{"compound": "B6 P1", "space_group": "No. 166", "method": "DFT (LDA)", "formation energy [eV/atom]": -0.3, "lab value": "formation enthalpy -129.7 kJ/mol (298 K, from white phosphorus; uncertainty up to 25 kcal/mol; assumed Debye temperature used, vapour equilibrium)"}
{"compound": "H1 Sn1 V1", "space_group": "No. 187", "method": "DFT-PBEsol", "formation energy [eV/atom]": -0.1}
{"compound": "Al2 As4 In3 P1", "space_group": "No. 8", "method": "PET-OMAD-S (machine-learned potential)", "formation energy [eV/atom]": -0.3}
{"compound": "Ru1 S1 Sb1", "space_group": "No. 14", "method": "DFT-PBEsol", "formation energy [eV/atom]": -0.5}
{"compound": "Cd3 S1 Se3 Te2 Zn3", "space_group": "No. 8", "method": "revPBE", "formation energy [eV/atom]": -0.6}
{"compound": "N2 Ti1 Zr1", "space_group": "No. 166", "method": "optB86b-vdW", "remark": "doubtful: it includes the strain energy of another functional's geometry", "formation energy [eV/atom]": -1.9}
{"compound": "S1 Sb2 Se1 Te1", "space_group": "No. 6", "method": "r2SCAN+D4", "formation energy [eV/atom]": -0.2}
{"compound": "Fe2 Hf1 Mg1 Re2", "space_group": "No. 6", "method": "DFT-PBEsol", "formation energy [eV/atom]": -0.1}
{"compound": "As1 Na1 Zn1", "space_group": "No. 129", "method": "PBE+D3(BJ)", "remark": "doubtful: it includes the strain energy of another functional's geometry", "formation energy [eV/atom]": -0.4}
{"compound": "S2 Ti1", "space_group": "No. 164", "method": "MACE-MPA-0 (machine-learned potential)", "remark": "doubtful: it includes the strain energy of another functional's geometry", "formation energy [eV/atom]": -1.2, "lab value": "formation enthalpy -426.9 kJ/mol (powder, combustion calorimetry)"}
{"compound": "Hf2 N6 W3 Zr1", "space_group": "No. 143", "method": "DFT-PBE", "formation energy [eV/atom]": -1.0}
{"compound": "B1 Ga1 N1 Sb1", "space_group": "No. 31", "method": "DFT (LDA)", "remark": "doubtful: it includes the strain energy of another functional's geometry", "formation energy [eV/atom]": -0.1}